Simulation summary

Hf4O in Pm-3m by PBEsol => cell volume per atom 17.6 Å3/atom
orthorhombic Al₄C₂Fe₃MnY₂ in Fmmm by r²SCAN+rVV10 => cell volume per atom 13.6 Å3/atom
monoclinic PtSe₂ in C2/m by r²SCAN+D3(BJ) => cell volume per atom 21.8 Å3/atom; vs measured: PtSe2 (P-3m1): volume = 20.18 Å³/atom (diffraction)
trigonal Ta₅W in P3̄m1, 4 GPa by r2SCAN => cell volume per atom 17.3 Å3/atom
GaAl2As3 in I-4m2 by WC => cell volume per atom 23.2 Å3/atom
triclinic Hg₃I₂Sb₂ in P1̄ by rVV10 (remark: doubtful: it relaxed to a cell whose proportions differ from the given one's by over 8%) => cell volume per atom 37.3 Å3/atom
tetragonal AlCuIn₄S₈ in P4̄2m by HISS+SOC => cell volume per atom 24.0 Å3/atom
tetragonal AuCa₂NRh in P4/mmm by PET-OMat-S (machine-learned potential) => cell volume per atom 19.4 Å3/atom
monoclinic Cl₂La₂O₆SSe in Pm by r2SCAN => cell volume per atom 23.2 Å3/atom
cubic BaGa₂LaO₆ in Fm3̄m by HSE06 => cell volume per atom 12.2 Å3/atom
monoclinic Cu₄S₃Se₃Zr₂ in Cm by HSE06 => cell volume per atom 20.5 Å3/atom
orthorhombic Al₃InSb₄ in Pmm2 by r2SCAN => cell volume per atom 30.8 Å3/atom
tetragonal AgGa₄Ru₂ in I4/mmm by PET-OMat-S (machine-learned potential) => cell volume per atom 16.3 Å3/atom
monoclinic LaNbO₆Sr₂ in C2/m by PBEsol => cell volume per atom 14.9 Å3/atom
rhombohedral Br₂LiRb in R3̄m by BEEF-vdW => cell volume per atom 31.3 Å3/atom; vs measured: Br2LiRb (Cmcm): volume = 31.56 Å³/atom (diffraction)
orthorhombic Al₃GaN₃P in Amm2, 3 GPa by r2SCAN => cell volume per atom 12.5 Å3/atom